{"formula": "cubic antiperovskite Ca3NSb", "case": "+2.4% uniaxial strain along [001]", "xc": "PBE", "calculated smallest direct gap [eV]": 0.326}
{"formula": "KF", "sg": "Fm-3m", "xc": "PBE0", "calculated smallest direct gap [eV]": 9.136, "experimental value": "optical gap = 9.8 eV (lowest absorption peak)"}
{"formula": "rutile GeO2", "sg": "P42/mnm", "xc": "GW (G0W0 from PBEsol)", "calculated smallest direct gap [eV]": 3.652, "experimental value": "band gap = 4.6 eV (rutile, single crystal, spectroscopic ellipsometry)"}
{"formula": "w-BN", "sg": "P63mc", "case": "at 10 GPa", "xc": "LDA", "calculated smallest direct gap [eV]": 8.283, "experimental value": "BN (hexagonal (layered), P63/mmc): smallest direct gap = 6.42 eV (film, 300 K, photocurrent excitation spectroscopy)"}
{"formula": "Cd2SeTe", "sg": "R3m", "xc": "PBE", "calculated smallest direct gap [eV]": 0.192}
{"formula": "zinc blende ZnO", "case": "+0.75% biaxial strain in the (001) plane", "xc": "HSE06", "calculated smallest direct gap [eV]": 2.350, "experimental value": "unstrained ZnO (zinc blende, F-43m): band gap = 3.27 eV"}
{"formula": "LiBaSb", "sg": "P63/mmc", "xc": "HSE06@PBE", "calculated smallest direct gap [eV]": 1.372}
{"formula": "InGaAl2N4", "sg": "I-4", "xc": "GW (G0W0 from PBE)", "calculated smallest direct gap [eV]": 3.276}
{"formula": "tetragonal SrMoO4", "xc": "HSE06@PBE", "calculated smallest direct gap [eV]": 5.559}
{"formula": "SrCd2As2", "sg": "P-3m1", "case": "on the lattice of BaCd2As2", "xc": "HSE06", "calculated smallest direct gap [eV]": 0.774}
{"formula": "3C-SiC", "case": "+1% biaxial strain in the (001) plane", "xc": "r2SCAN", "calculated smallest direct gap [eV]": 5.030, "experimental value": "unstrained SiC (cubic, F-43m): smallest direct gap = 6.0 eV (300 K)"}
{"formula": "wurtzite BP", "sg": "P63mc", "case": "+2% biaxial strain in the (0001) plane", "xc": "GW (G0W0 from PBE)", "calculated smallest direct gap [eV]": 3.487, "experimental value": "BP (F-43m): smallest direct gap = 4.25 eV (film, photo- and electroreflectance)"}
{"formula": "BeCdSSe", "sg": "P3m1", "case": "-2.4% biaxial strain in the (0001) plane", "xc": "GW (G0W0 from PBE)", "calculated smallest direct gap [eV]": 1.659}
{"formula": "Li2CN2", "sg": "I4/mmm", "case": "at 9 GPa", "xc": "PBE0", "calculated smallest direct gap [eV]": 5.884}
{"formula": "AlBNAs", "sg": "R3m", "xc": "rev-vdW-DF2", "calculated smallest direct gap [eV]": 0.626}
{"formula": "B3 BeSe", "case": "at 3 GPa", "xc": "PBE", "calculated smallest direct gap [eV]": 4.481, "experimental value": "BeSe (zincblende, F-43m) at ambient pressure: smallest direct gap = 5.5 eV (direct gap at zone centre)"}